Calculated properties

Crystal, Symmetry, System, Functional, Remark, Result, experimental value
Fe3AlSi2, P4/mmm, -, r²SCAN, -, N(E) within ~0.4 eV of EF 0.588 states/eV per atom, -
monoclinic TaPt2S3Te2Se, Cm, -, HSE06+D3(BJ), -, "N(E) within ~0.4 eV of EF 0.299 states/eV per atom; energy of mixing ΔE_mix (reference states: TaPt2S3Se3 and TaPt2S3Te3, both in space group Cm) -20.34 meV atom⁻¹", -
orthorhombic La2GaAl2Sn, Amm2, -, GGA-PBEsol, -, N(E) within ~0.4 eV of EF 0.518 states/eV per atom; highest phonon frequency at q = 0 for the cell used in the calculation 359.6 cm⁻¹, -
cubic MgScNi4, F-43m, -, PBEsol+SOC, -, N(E) within ~0.4 eV of EF 0.850 states/eV per atom, -
monoclinic V3CoIr2, C2/m, -, GGA-PBEsol, -, N(E) within ~0.4 eV of EF 1.129 states/eV per atom; VRH shear modulus G 109.6 GPa; VRH Young's modulus 290.8 GPa; highest phonon frequency at q = 0 for the cell used in the calculation 262.9 cm⁻¹; Voigt-Reuss-Hill Poisson ratio ν_VRH 0.327; polycrystalline longitudinal elastic wave velocity vl 5.747 km s⁻¹, -
trigonal Zr2Pt2Se7Te, P3m1, -, r²SCAN, -, N(E) within ~0.4 eV of EF 0.176 states/eV per atom, -
ZrP, Fm-3m, -, LDA, -, N(E) within ~0.4 eV of EF 0.446 states/eV per atom, -
monoclinic TaWSe3Te, Pm, -, r2SCAN+D3(BJ), -, N(E) within ~0.4 eV of EF 0.397 states/eV per atom, -
triclinic HfScAu8Zn2, P-1, -, HSE, -, "N(E) within ~0.4 eV of EF 0.284 states/eV per atom; energy of mixing ΔE_mix (reference states: HfAu4Zn and ScAu4Zn, both in space group C2/m) -3.431 meV atom⁻¹", -
orthorhombic Hf3InN, Cmcm, -, HSE, -, N(E) within ~0.4 eV of EF 0.370 states/eV per atom, -
HfZr3Pd2, P4mm, -, TM, -, N(E) within ~0.4 eV of EF 0.715 states/eV per atom, -
monoclinic Ba2MgAgAu4Zn4, C2/m, -, vdW-DF3-opt1, -, N(E) within ~0.4 eV of EF 0.434 states/eV per atom, -
monoclinic Sc6As3TeSe2, C2/m, -, TM, -, N(E) within ~0.4 eV of EF 0.424 states/eV per atom, -
FeRh3AlGa, I4/mmm, -, LDA, -, N(E) within ~0.4 eV of EF 0.569 states/eV per atom; electron spin polarization in an energy window around EF -48.10 %; max. atomic spin moment ms 2.992 μB, -
rhombohedral Y2Ir3Ga, R-3m, -, PBEsol+SOC, -, N(E) within ~0.4 eV of EF 0.679 states/eV per atom, -
β-MoGe2, I4/mmm, -, HSE, -, N(E) within ~0.4 eV of EF 0.106 states/eV per atom; highest phonon frequency at q = 0 for the cell used in the calculation 280.5 cm⁻¹, -
La4Pd3O8, I4/mmm, "+1.6% biaxial strain in the (001) plane, other dimensions held", TM, -, N(E) within ~0.4 eV of EF 0.158 states/eV per atom, -
monoclinic CoPtCu10, C2/m, -, PBEsol+SOC, -, N(E) within ~0.4 eV of EF 0.576 states/eV per atom; max. atomic spin moment ms 1.377 μB; maximum magnitude of the site-projected orbital moment 0.134 μB, -
monoclinic Sn2Se3, C2/m, -, r2SCAN-L, -, N(E) within ~0.4 eV of EF 0.424 states/eV per atom, -
tetragonal Cr2NiPtN, P4/mmm, -, BEEF-vdW, -, N(E) within ~0.4 eV of EF 1.042 states/eV per atom; electron spin polarization in an energy window around EF 25.09 %; max. atomic spin moment ms 1.876 μB, -
cubic CrIr3, Pm-3m, -, GGA-PBEsol, -, N(E) within ~0.4 eV of EF 0.751 states/eV per atom; electron spin polarization in an energy window around EF 36.26 %; max. atomic spin moment ms 1.575 μB, -
tetragonal VMn2Al, I4/mmm, -, r²SCAN, doubtful, N(E) within ~0.4 eV of EF 0.434 states/eV per atom; electron spin polarization in an energy window around EF 16.35 %; highest phonon frequency at q = 0 for the cell used in the calculation 338.4 cm⁻¹; max. atomic spin moment ms 3.353 μB, "VMn2Al (Fm-3m): ordered moment 1.5 μB (for Mn, give or take 0.3, by neutron diffraction)"
monoclinic HfPtSe2Te2, Cm, -, HSE06+D3(BJ), -, N(E) within ~0.4 eV of EF 0.135 states/eV per atom, -
tetragonal TiTaS, P4/nmm, -, BEEF-vdW, -, N(E) within ~0.4 eV of EF 0.575 states/eV per atom, -
cubic Fe3O4, Fd-3m, at p = 5 GPa, GGA-PBEsol, -, N(E) within ~0.4 eV of EF 0.843 states/eV per atom; electron spin polarization in an energy window around EF -93.05 %; max. atomic spin moment ms 3.114 μB, "Fe3O4 (Fd-3m) at ambient pressure: ordered moment 3.7 μB (powder, for Fe, 298 K, B (octahedral) site, room temperature uncertain)"
cubic spinel MgV2O4, -, +0.8% axial strain in the [001] direction, LDA, not the ground state, N(E) within ~0.4 eV of EF 0.668 states/eV per atom; electron spin polarization in an energy window around EF 75.85 %; max. atomic spin moment ms 1.941 μB, "MgV2O4 (Fd-3m): ordered moment 0.47 μB (for V, the component along c, at a low temperature, by neutron diffraction, on a single crystal)"
Mo3AlCN, P-3m1, on the lattice of Ti3AlCN, r²SCAN, -, N(E) within ~0.4 eV of EF 0.761 states/eV per atom, -
FeSn2, Fmmm, -, GGA-PBEsol, -, N(E) within ~0.4 eV of EF 0.533 states/eV per atom; max. atomic spin moment ms 1.685 μB, "FeSn2 (I4/mcm): ordered moment 1.7 μB (for Fe, at 5 K)"
orthorhombic Zr2AgAl, Cmmm, -, r2SCAN+rVV10, -, N(E) within ~0.4 eV of EF 0.724 states/eV per atom, -
tetragonal MoGaO4, I41md, -, GGA-PBEsol, -, N(E) within ~0.4 eV of EF 0.398 states/eV per atom; electron spin polarization in an energy window around EF 41.70 %; VRH shear modulus G 87.10 GPa; VRH Young's modulus 230.7 GPa; elastic stiffness constant C11 360.4 GPa; elastic stiffness constant C12 101.8 GPa, -
La3SbAs2, Immm, -, r²SCAN, -, N(E) within ~0.4 eV of EF 0.105 states/eV per atom, -
monoclinic Sc6Bi4SeS, C2/m, -, r²SCAN, -, "N(E) within ~0.4 eV of EF 0.440 states/eV per atom; highest phonon frequency at q = 0 for the cell used in the calculation 256.4 cm⁻¹; energy of mixing ΔE_mix (reference states: Sc3Bi2Se and Sc3Bi2S, both in space group Immm) 0.492 meV atom⁻¹", -